{"compound": "ordered Rb1.5K0.5AuSb", "space_group": "No. 6", "system": "Na_Rb defect (site 1 of 3), 1 in 12", "method": "HSE06", "substitution energy [eV]": 0.32}
{"compound": "NbHf2C3", "space_group": "No. 164", "system": "Zr_Nb defect, 1 in 4", "method": "BEEF-vdW", "substitution energy [eV]": -0.60}
{"compound": "CdZn4Se2Te3", "space_group": "R3m", "method": "PET-OMat-S (machine-learned potential)", "shear modulus (Hill average) [GPa]": 18.78, "Young's modulus (Hill average) [GPa]": 49.24, "elastic constant C11 [GPa]": 72.21, "elastic constant C12 [GPa]": 28.78, "elastic constant C13 [GPa]": 26.13, "elastic constant C33 [GPa]": 85.38}
{"compound": "Ni2IrRu4", "space_group": "No. 156", "method": "HSE06", "density of states within about 0.4 eV of the Fermi level [states/eV per atom]": 0.692, "shear modulus (Hill average) [GPa]": 143.9, "Young's modulus (Hill average) [GPa]": 374.9, "elastic constant C11 [GPa]": 555.1, "elastic constant C12 [GPa]": 217.4, "elastic constant C13 [GPa]": 182.2}
{"compound": "GaAuBa (001)", "space_group": "No. 198", "system": "10.4 Å film", "method": "HISS", "calculated band gap [eV]": 0.00}
{"compound": "ordered LiMg0.5Cd0.5Bi", "space_group": "No. 115", "system": "Ag_Mg defect, 1 in 4", "method": "HSE06", "remark": "doubtful", "net spin moment of the cell [μB]": 0.250, "largest spin moment on one atom [μB]": 0.027}
{"compound": "GaZr2Sb3", "space_group": "No. 115", "system": "Ga_Zr⁰ defect, 24-atom cell", "method": "HSE06", "density of states within about 0.4 eV of the Fermi level [states/eV per atom]": 0.395}
{"compound": "MgHgSi2As4", "space_group": "I-4", "system": "Sb substituting for Si (site 2 of 2), 1 in 16", "method": "r2SCAN", "remark": "doubtful: the k-mesh, or the interpolation on it, may be too coarse", "mean distance from the doped site to its 4 nearest neighbours [Å]": 2.636}
{"compound": "MgHfO3", "space_group": "R-3", "system": "(10-11) surface, 13.1 Å film", "method": "r2SCAN", "calculated smallest direct gap [eV]": 4.520}
{"compound": "MgGaSnN3", "space_group": "Cc", "system": "neutral Ga vacancy, 36-atom cell", "method": "r2SCAN", "net spin moment of the cell [μB]": 3, "largest spin moment on one atom [μB]": 0.701}
{"compound": "WLu6O12", "space_group": "No. 148", "method": "HSE06", "calculated widest gap near the Fermi level [eV]": 4.249, "calculated gap between filled and empty levels [eV]": 4.249}
{"compound": "InAg (100)", "space_group": "No. 11", "system": "9.7 Å film", "method": "LDA", "calculated band gap [eV]": 0.00}
{"compound": "PdPtZrMg (110)", "space_group": "No. 216", "system": "13.7 Å film", "method": "rMS-RPBEl", "work function [eV]": 3.78}
{"compound": "lacunar spinel GaV4Se8", "space_group": "No. 216", "method": "PBEsol", "net magnetic moment [μB per atom]": 0.38, "experimental value": "GaV4Se8 (rhombohedral distorted lacunar spinel, R3m): saturation moment per atom = 0.06538 μB (1.8 K, SQUID magnetometry)"}
{"compound": "MoW2Ta", "space_group": "No. 225", "system": "V_Mo⁰ defect, 32-atom cell", "method": "HSE06", "density of states within about 0.4 eV of the Fermi level [states/eV per atom]": 0.478}
{"compound": "AgAu4Ba2Si3", "space_group": "No. 21", "system": "As_Si defect (5-fold site), 1 in 9", "method": "r2SCAN", "lattice constant a [Å]": 6.535, "lattice constant b [Å]": 6.537, "lattice constant c [Å]": 10.41, "mean distance from the doped site to its 5 nearest neighbours [Å]": 2.922, "change in volume per atom [%]": 1.171}
{"compound": "Pd9AgSn2", "space_group": "P4/mmm", "system": "neutral Sn vacancy, 24-atom cell", "method": "LDA", "density of states within about 0.4 eV of the Fermi level [states/eV per atom]": 0.917}
{"compound": "Si2GeC3", "space_group": "Cm", "method": "GFN1-xTB (tight binding)", "hole mass (harmonic mean over directions) [m_e]": 0.895}
{"compound": "HfCoF6", "space_group": "No. 225", "system": "Fe_Co defect, 1 in 4", "method": "r2SCAN+rVV10", "remark": "doubtful: the run may have ended in a false, metastable or unconverged electronic or spin state", "density of states within about 0.4 eV of the Fermi level [states/eV per atom]": 0.411, "spin polarisation near the Fermi level [%]": -100}
{"compound": "SnZn3CdO6", "space_group": "No. 160", "system": "V_O⁰ defect (next to 4 Zn), 33-atom cell", "method": "HSE06", "calculated widest gap near the Fermi level [eV]": 0.947, "calculated gap between filled and empty levels [eV]": 0.052}
{"compound": "HfAg2BaSe4 (001)", "space_group": "No. 23", "system": "12.7 Å film", "method": "PBEsol", "ionization potential [eV]": 5.03}
{"compound": "GaAgAuSc", "system": "thin (110)-oriented layer, about 9 Å thick, with Zn for the outermost Ag", "method": "PBEsol", "work function [eV]": 4.10}
{"compound": "Fe2CrV (110)", "space_group": "No. 216", "system": "8.0 Å film", "method": "PBEsol", "net magnetic moment [μB per atom]": 0.76}
{"compound": "Ga4NP3", "space_group": "Pmm2", "system": "Se substituting for P (site 2 of 2), 1 in 12", "method": "r2SCAN", "lattice constant a [Å]": 3.723, "lattice constant b [Å]": 7.481, "lattice constant c [Å]": 5.157, "mean distance from the doped site to its 4 nearest neighbours [Å]": 2.533, "change in volume per atom [%]": 1.328}